We ran DFT (PBE) on the (0001) surface plane of Co2 Ru1 (P-3m1) (film thickness 18.7 Å) and found that its electron work function is 4.95 eV.
When the (100) surface plane of Fe1 Ni3 (I4/mmm) (film thickness 3.5 Å) is calculated with DFT (PBE), the electron work function is 4.72 eV.
We ran optB88-vdW on an atomically thin sheet of Hf1 Se1 Te1 (P3m1) (3L) (remark: doubtful) and found that its electron work function is 4.92 eV.
We ran DFT (PBE) on the (010) surface plane of B4 Mn2 W1 (Immm) (film thickness 6.2 Å) and found that its electron work function is 4.94 eV.
We ran DFT (PBE) on the (11-20) surface plane of Al2 C1 S1 (R3m) (film thickness 5.1 Å) and found that its electron work function is 3.53 eV.
Experimentally, NbSe2 (P63/mmc) has a work function of 5.9 eV. We ran PBE+D3(BJ) on an atomically thin sheet of 4H-niobium diselenide (P-6m2) (3L) and found that its electron work function is 5.56 eV.
When the (010) surface plane of Hf1 O4 W1 (Cmmm) (film thickness 3.5 Å) is calculated with WC, the electron work function is 4.59 eV.
We ran DFT (PBEsol) on the (110) surface of beta1-NiZn (P4/mmm) (9.4 Å film) and found that its electron work function is 4.55 eV.
We ran DFT (PBE) on the (010) surface of Ni2GeSi (Pmn21) (10.7 Å film) and found that its electron work function is 4.64 eV.
When the (100) surface plane of Al2 N3 Y1 (P2_1/m) (film thickness 16.7 Å) is calculated with DFT (PBE), the electron work function is 3.00 eV.
When a (110)-oriented film of molybdenum (Mo) (thickness of about 9 Å, with substitution of the outermost Mo by Nb) is calculated with DFT (PBE), the electron work function is 4.53 eV.
We ran DFT (PBE) on the (100) surface plane of La1 Pd1 Ru1 Sn2 (I-4m2) (film thickness 4.5 Å) and found that its electron work function is 4.05 eV.
We ran DFT (PBE) on the (100) surface plane of C2 Ge1 Si3 (I-4m2) (film thickness 8.1 Å) and found that its electron work function is 4.63 eV.
We ran DFT (r2SCAN) on the (11-20) surface of PdNi (P-6m2) (6.6 Å film) and found that its electron work function is 4.47 eV.
We ran DFT (r2SCAN) on the (100) surface plane of As1 Nb1 Si1 (P4/nmm) (film thickness 8.7 Å) and found that its electron work function is 4.55 eV.
We ran DFT-LDA on the (101) surface plane of Ni2 S2 Tl1 (I4/mmm) (film thickness 10.7 Å) and found that its electron work function is 4.97 eV.
When the (100) surface of W2MoGe2Si4 (Fmm2) (4.6 Å film) is calculated with DFT (r2SCAN), the electron work function is 4.70 eV.
When a (100)-oriented film of Mo5 Nb1 (approximately 8 Å thick, {111} in cubic notation, with rhenium replacing the outermost molybdenum) is calculated with DFT-LDA, the electron work function is 4.72 eV.
When the (110) surface plane of Fe1 Ni1 Pt2 (Pmmm) (film thickness 6.5 Å) is calculated with DFT (PBEsol), the electron work function is 5.32 eV.
We ran DFT (PBE) on the (110) surface plane of C2 Ta1 Ti1 (P4/mmm) (film thickness 4.4 Å) and found that its electron work function is 3.43 eV.
We ran rev-vdW-DF2 on an atomically thin sheet of Ge1 Sb2 Se4 (R3m) (2L) (remark: doubtful) and found that its electron work function is 4.69 eV.
We ran DFT (PBEsol) on the (001) surface plane of Co1 Ir1 (C2/m) (film thickness 17.3 Å) and found that its electron work function is 5.25 eV.
When the (10-10) surface plane of C2 Cr1 Ta1 (R-3m) (film thickness 3.6 Å) is calculated with DFT (PBEsol), the electron work function is 4.26 eV.
Experiment gives In (phase not stated) a work function of 4.12 eV (polycrystal or average over low-index faces). We ran DFT (PBE) on the (111) surface of In (Im-3m) (6.6 Å film) and found that its electron work function is 3.83 eV.
We ran DFT (PBE) on the (100) surface of BaCa5 (C2/m) (9.8 Å film) and found that its electron work function is 2.74 eV.
As measured, NbN (phase not stated) has a work function of 3.92 eV. When the (11-20) surface of δ′-NbN (P63/mmc) (9.0 Å film) is calculated with DFT (PBE), the electron work function is 3.87 eV.
When the (001) surface plane of Mo2 W1 (Fmmm) (film thickness 6.7 Å) is calculated with optB88-vdW, the electron work function is 4.91 eV.
When the (11-20) surface plane of AlB2-type CaGa2 (P6/mmm) (film thickness 10.8 Å) is calculated with DFT (PBEsol), the electron work function is 4.03 eV.
Measurements on Ge (Fd-3m) find a work function of 5.02 eV (photoemission). When the (10-11) surface plane of germanium (Ge) (P6_3/mmc) (film thickness 9.3 Å) is calculated with vdW-DF2, the electron work function is 4.36 eV.
Measurements on the (001) surface of Cu (Fm-3m) find a work function of 4.6 eV (single crystal, (001) face). We ran DFT (PBEsol) on the (001) surface plane of copper (Cu) (film thickness 10.9 Å) and found that its electron work function is 4.61 eV.
When the (111) surface plane of delta-titanium hydride (Fm-3m) (film thickness 7.7 Å) is calculated with DFT (PBEsol), the electron work function is 4.25 eV.
When the (10-10) surface plane of Cd1 La2 Pb1 Pd4 (P-3m1) (film thickness 8.1 Å) is calculated with DFT (PBEsol), the electron work function is 3.50 eV.